| compound | space group | system | method | result | lab value |
|---|---|---|---|---|---|
| PX-phase lead titanate | - | temperature: 300 K | r²SCAN | third-order anharmonic force in classically sampled thermal configurations as a percent of the harmonic force 16; four-phonon percentage of the total scattering rate of heat-carrying phonons 23; percentage contribution of tunneling to thermal conductivity 29 | - |
| monoclinic CaBi₂O₄ | C2/m, no. 12 | - | r²SCAN+rVV10 | E_hull 24 meV atom⁻¹; cohesion energy 4.57 eV atom⁻¹; mass per unit volume 7.33 g/cm^3; DFT+SOC formation energy -1.781 eV atom⁻¹ | - |
| orthorhombic Ho₃GaO₆ | Cmc2₁, no. 36 | - | r²SCAN | V/N 13.0 Å^3/atom | volume 13.25 Å³/atom (diffraction) |
| monoclinic MoSeCl₃ | C2/c, no. 15 | - | r²SCAN+U+rVV10 and HSE06 | strongest infrared line wavenumber 331 cm-1; intensity of the strongest infrared line 184 km/mol; infrared intensity sum 633 km/mol; highest infrared-active longitudinal optical mode frequency 358 cm-1 | - |
| ZnC4N6 | Pnma | electrons | HSE06 + SOC | thermoelectric power (TEP) at 600 K with doping of 1e+18 per cubic centimetre -716 uV/K; thermoelectric power (TEP) at 600 K with doping of 1e+19 per cubic centimetre -518 uV/K; thermoelectric power (TEP) at 600 K with doping of 1e+20 per cubic centimetre -321 uV/K; thermoelectric power (TEP) at 600 K with doping of 1e+21 per cubic centimetre -136 uV/K | - |
| InCrVF6 | P312 | - | r²SCAN+U and HSE06 | C11 77.6 GPa; C12 45.7 GPa; C13 26.4 GPa; C33 41.1 GPa; C44 10.2 GPa; C15 3.1 GPa | - |
| monoclinic Ag₃F₈ | P2₁/c, no. 14 | - | r²SCAN | Ag root mean square displacement (1D RMSD) at 0 K 0.041 Å; F root mean square displacement (1D RMSD) at 0 K 0.069 Å | - |
| Ba5Bi3F | I4/mcm | - | r²SCAN+rVV10 | Ba root mean square displacement (1D RMSD) at 298 K 0.139 Å; Bi root mean square displacement (1D RMSD) at 298 K 0.121 Å; F root mean square displacement (1D RMSD) at 298 K 0.127 Å | - |